{"formula": "c-boron nitride", "xc": "PET-OMAD-S (machine-learned potential)", "ΔE relative to the WZ phase [meV per atom]": -20.68}
{"formula": "cubic barium stannate", "sg": "Pm-3m, No. 221", "xc": "CHGNet 0.3.0 (machine-learned potential)", "bulk modulus B [GPa]": 119, "observed": "bulk modulus 145.8 GPa (polycrystal, 95% dense, ultrasonic pulse-echo)"}
{"formula": "InCu3O2", "sg": "P2, No. 3", "case": "ε = +2.4% along [100], all other strain components zero", "xc": "PBE", "average nearest-neighbor distance [Å]": 1.951, "shortest In–neighbor distance in the first coordination shell [Å]": 2.433, "longest In–X distance (X = first-shell neighbor) [Å]": 2.643}
{"formula": "SnCSi6", "sg": "R3m, No. 160", "xc": "PBEsol", "average DOS within approximately ±0.2 eV of the Fermi level [states/eV per atom]": 0.112}
{"formula": "Ge2NCl", "case": "ultrathin sheet", "xc": "SevenNet-l3i5 (machine-learned potential)", "wavenumber of the lowest-lying optical phonon at the Brillouin zone centre (negative if imaginary) [cm⁻¹]": -100.2}
{"formula": "sodium bismuth sulfide (NaBiS2)", "sg": "R-3m, No. 166", "case": "-0.8% biaxial strain parallel to (0001)", "xc": "PET-MAD-S 1.6 (machine-learned potential)", "cell volume per atom [Å^3/atom]": 24}
{"formula": "Gadox (gadolinium oxysulfide)", "case": "at the lattice parameters of Nd2O2S", "xc": "PBEsol", "maximum atom-resolved spin moment [Bohr magnetons]": 6.781, "observed": "unstrained Gd2O2S (P-3m1): ordered moment 6.78 μB (powder, for Gd, 1.8 K, magnetisation plateau above 12 T)"}
{"formula": "Pt3TeSSe4", "case": "sheet, -0.8% uniaxial strain along a shortest lattice vector", "xc": "PBE", "remark": "doubtful", "electron affinity χ [eV]": 4.6}
{"formula": "GeSb2S4", "case": "ultrathin sheet, uniaxial strain of -1.2% in the sheet plane, transverse to the shortest primitive vector", "xc": "HSE06", "remark": "doubtful: the step to a band edge, which was taken from another method's bands, may not hold here", "calculated band gap [eV]": 0.4}
{"formula": "ordered Hf0.5Zr0.5O2", "sg": "R-3m, No. 166", "xc": "r²SCAN", "remark": "without LO-TO splitting", "maximum zone-center phonon frequency (no LO-TO splitting) [cm⁻¹]": 600}
{"formula": "Na2SrV4O12", "sg": "P4/nbm, No. 125", "case": "ε = +3% along [110], all other strain components zero", "xc": "PBEsol", "calculated E_g (direct) [eV]": 3.006}
{"formula": "W3SO12", "sg": "Pmmm, No. 47", "xc": "r²SCAN", "average DOS within approximately ±0.4 eV of the Fermi level [states/eV per atom]": 0.194}